Calculated properties

formula, symmetry, case, method, remark, result, measured
alpha-Ti, P6₃/mmc, +1.5% (10-10) biaxial strain, WC, -, volume 17 Å³/atom, unstrained Ti (P63/mmc): volume = 17.64 Å³/atom (diffraction)
Ba₂CuSi, R3m, -, DFT (PBEsol), -, bulk elastic modulus 13 GPa, -
Au2HgSiS3Te, Cm, "+2.25% biaxial strain in the (001) plane, other dimensions held", r2SCAN+rVV10, -, calculated bandgap 0.3 eV, -
Ta₄Nb₂V, Cmmm, -, r2SCAN meta-GGA, -, density of states within about 0.4 eV of the Fermi energy 0.916 states/eV per atom; ω_max(Γ) of the simulation cell 332.1 cm-1; formation energy referenced to the P6/mmm phases of Ta₄V₃ and Ta₄Nb₃ 4.190 meV atom⁻¹, -
Cu3SbS4, P-43m, +2.4% uniaxial strain along [111], r2SCAN meta-GGA, without LO-TO splitting, highest Γ-point phonon frequency 300 cm-1, "Cu3SbS4 (I-42m): highest zone-centre phonon = 340 cm⁻¹ (nanostructure, micro-Raman)"
SrAu2Al3, P6/mmm, -, HSE06 hybrid DFT, doubtful: it includes the strain energy of another functional's geometry, formation energy per atom -0.5 eV/atom, -
Cs₂MgCdAsP, I2₁2₁2₁, -, HSE06 hybrid DFT, -, formation energy referenced to the P-4m2 phases of Cs₂MgCdP₂ and Cs₂MgCdAs₂ 1.927 meV atom⁻¹, -
Ba₄SeTe₃, Cmmm, +0.8% (001) biaxial strain, SevenNet-0 (machine-learned potential), -, strain energy 0.296 meV atom⁻¹; avg. in-plane stress (+ = tension) 0.143 GPa, -